{"formula": "SiO2", "sg": "I41/amd", "case": "Ag substituting for Si, 1 in 10", "xc": "GGA-PBEsol", "lattice constant a [Å]": 3.586, "lattice constant c [Å]": 8.573, "mean distance from the doped site to its 6 nearest neighbours [Å]": 1.983, "change in volume per atom [%]": 4.928}
{"formula": "ZrSn2S6", "case": "In substituting for Sn in a sheet, 1 in 6", "xc": "GGA-PBE", "lattice constant a [Å]": 3.653, "lattice constant b [Å]": 19.50, "height between the outermost atoms [Å]": 3.167, "mean distance from the doped site to its 6 nearest neighbours [Å]": 2.670, "change in area per atom [%]": -0.162}
{"formula": "ordered Sn0.625Si0.375", "sg": "#215", "case": "Al-for-Si substitution, substitution level 1/12", "xc": "GGA-PBEsol", "lattice constant a [Å]": 6.137, "mean distance from the doped site to its 4 nearest neighbours [Å]": 2.659, "change in volume per atom [%]": 0.459}
{"formula": "InAl2P2As", "sg": "#156", "xc": "GGA-PBEsol", "lattice constant a [Å]": 4.013, "lattice constant c [Å]": 9.832}
{"formula": "silicon", "sg": "#206", "xc": "GGA-PBE", "lattice constant a [Å]": 6.656, "experiment": "a = 6.636 Å (Si-III (BC8), metastable, recovered to ambient pressure)"}
{"formula": "CuCrS2", "sg": "R3m", "xc": "r²SCAN", "lattice constant a [Å]": 3.511, "lattice constant c [Å]": 18.34, "experiment": "a = 3.482, c = 18.686 Å (diffraction)"}
{"formula": "GeSb2Se2Te2", "sg": "#160", "xc": "rev-vdW-DF2", "lattice constant a [Å]": 4.152, "lattice constant c [Å]": 40.05, "density [g/cm³]": 6.075, "mean distance to the nearest neighbour [Å]": 2.904, "mean spacing of the layers [Å]": 13.35}
{"formula": "hcp Sc", "sg": "P63/mmc", "xc": "r²SCAN", "lattice constant a [Å]": 3.332, "lattice constant c [Å]": 5.198, "density [g/cm³]": 2.988, "mean distance to the nearest neighbour [Å]": 3.233, "shortest distance between two atoms [Å]": 3.233, "experiment": "a = 3.31, c = 5.28 Å (hexagonal), density = 2.992 g/cm³ (alpha, hcp, 298 K, pycnometer)"}
{"formula": "Ca2Pt3O8", "sg": "R-3m", "xc": "GGA-PBE", "lattice constant a [Å]": 6.293, "lattice constant c [Å]": 15.44, "density [g/cm³]": 7.465, "mean distance to the nearest neighbour [Å]": 2.089, "mean distance from Ca to its 6 nearest neighbours [Å]": 2.369, "experiment": "a = 6.196, c = 15.404 Å (diffraction)"}
{"formula": "HfZrO4", "sg": "I-4m2", "xc": "r²SCAN", "lattice constant a [Å]": 3.996, "lattice constant c [Å]": 10.60, "density [g/cm³]": 6.550, "mean distance to the nearest neighbour [Å]": 2.062, "mean distance from Zr to its 6 nearest neighbours [Å]": 2.099}
{"formula": "GaAlO3", "sg": "#9", "case": "P-for-O substitution (next to 1 Al and 2 Ga), substitution level 1/24", "xc": "GGA-PBEsol", "lattice constant a [Å]": 9.817, "lattice constant b [Å]": 5.684, "lattice constant c [Å]": 5.070, "mean distance from the doped site to its 3 nearest neighbours [Å]": 2.279, "change in volume per atom [%]": 2.003}
{"formula": "aluminum phosphate", "sg": "#82", "case": "at a (001) biaxial strain of -1%", "xc": "GGA-PBEsol", "lattice constant a [Å]": 4.986, "lattice constant c [Å]": 7.441, "experiment": "unstrained AlPO4 (I-4): a = 4.85, c = 6.6 Å (diffraction)"}
{"formula": "alpha-PbO2-type titanium dioxide", "xc": "GGA-PBEsol", "lattice constant a [Å]": 4.538, "lattice constant b [Å]": 5.495, "lattice constant c [Å]": 4.879, "experiment": "a = 4.531, b = 5.501, c = 4.906 Å (powder, on the paper's own axes)"}
{"formula": "SrNi2As2", "sg": "#139", "xc": "GGA-PBEsol", "lattice constant a [Å]": 4.120, "lattice constant c [Å]": 10.15, "density [g/cm³]": 6.842, "mean distance to the nearest neighbour [Å]": 2.529, "shortest distance between two atoms [Å]": 2.353, "experiment": "a = 4.154, c = 10.29 Å (ThCr2Si2-type tetragonal, 300 K)"}
{"formula": "zirconium silicon selenide", "sg": "#129", "xc": "r²SCAN", "lattice constant a [Å]": 3.631, "lattice constant c [Å]": 8.471, "density [g/cm³]": 5.897, "mean distance to the nearest neighbour [Å]": 2.697, "shortest distance between two atoms [Å]": 2.567, "experiment": "a = 3.63 Å (tetragonal), density = 5.98 g/cm³ (tetragonal, X-ray density)"}
{"formula": "GaNb4Se8", "sg": "#216", "case": "Te-for-Se substitution (3-fold site), 3.12% Te substitution", "xc": "r²SCAN", "lattice constant a [Å]": 10.51, "mean distance from the doped site to its 3 nearest neighbours [Å]": 2.729, "change in volume per atom [%]": 0.624}